Simulation summary

According to LDA, a 2D sheet of H2NiO2 [No. 164] (layer count 1) has an ionization potential of 2.22 eV. According to PBEsol+D3, neutral antisite Si on the P sublattice (site 3 of 3) in a sheet of SiP (36 atoms per supercell) (remark: doubtful) has an ionization potential of 5.39 eV. At the r2SCAN level, a 2D sheet of PbBi2Te4 [No. 160] (layer count 1) (remark: doubtful) shows an ionization potential of 5.68 eV. At the PBE level, the (110) surface of Ba2YTaO6 [Fm-3m] (9.0 Å film) shows an ionization potential of 5.26 eV. At the HSE06@PBE level, a 2D sheet of WMoO6 [No. 6] (thickness of 2 layers) (remark: doubtful) shows an ionization potential of 8.76 eV. According to HSE06@PBE, the (100) surface of InGa2P2As [Imm2] (8.1 Å film) has an ionization potential of 5.52 eV. At the HSE03 level, a 2D sheet of Sb2Se2Te (at an in-plane biaxial strain of +1.5%) (remark: doubtful) shows an ionization potential of 5.39 eV. At the HSE06@PBE level, the In2Ga2AlAs5(010) surface [No. 8] (6.1-Å-thick slab) shows an ionization potential of 5.39 eV. According to PBE, the tetragonal WO3(100) surface [No. 130] (8.0-Å-thick slab) has an ionization potential of 8.56 eV. At the PBE level, the Rb2S3(100) surface [No. 36] (11.3-Å-thick slab) shows an ionization potential of 4.43 eV. According to PBE, a sheet of 3R-WS2 [R3m] (3 layers) (remark: doubtful) has an ionization potential of 5.03 eV. Measurements on WS2 (R3m) find an ionisation energy of 5.74 eV (film, 1 layer). According to PBE+D3(BJ), a 2D sheet of Zr2TiS3Se3 [No. 146] (thickness of 2 layers) has an ionization potential of 5.55 eV. According to PBEsol, the beta-Y2Si2O7(110) surface (16.3-Å-thick slab) has an ionization potential of 6.35 eV. According to PBEsol+D3(BJ), the CaAl2Ge2(11-20) surface [No. 164] (4.2-Å-thick slab) has an ionization potential of 4.41 eV. According to PBE, the In2PAs(100) surface [No. 31] (4.3-Å-thick slab) has an ionization potential of 5.25 eV. According to PBE+D3(BJ), the Al4P2AsSb(11-20) surface [No. 160] (10.0-Å-thick slab) has an ionization potential of 5.00 eV. At the HSE06@PBE level, a sheet of W2MoS5Se [Cm] (1 layer) (remark: doubtful) shows an ionization potential of 5.98 eV. At the HSE06@PBE level, the CaHfO2F2(11-20) surface [No. 160] (5.5-Å-thick slab) shows an ionization potential of 8.42 eV. At the MS2 level, a 2D sheet of HfSeTe [No. 156] (layer count 1) shows an ionization potential of 4.84 eV. According to PBEsol, the ScAlP2(11-20) surface [No. 156] (8.0-Å-thick slab) has an ionization potential of 5.06 eV. According to r2SCAN+D3(BJ)-ATM, the vacancy-ordered double perovskite Cs2SnI6(111) surface (6.7-Å-thick slab) has an ionization potential of 5.94 eV. In experiments on Cs2SnI6 (Fm-3m), the ionisation energy is 5.94 eV (powder, 300 K, UPS). At the PBE+D3(BJ) level, a 2D sheet of WSSe [No. 164] (thickness of 2 layers) shows an ionization potential of 5.58 eV. At the PBEsol level, the ilmenite-type LiNbO3(0001) surface (9.4-Å-thick slab) shows an ionization potential of 6.78 eV. At the PBEsol level, the beta-Si3N4(0001) surface (4.4-Å-thick slab) shows an ionization potential of 5.89 eV.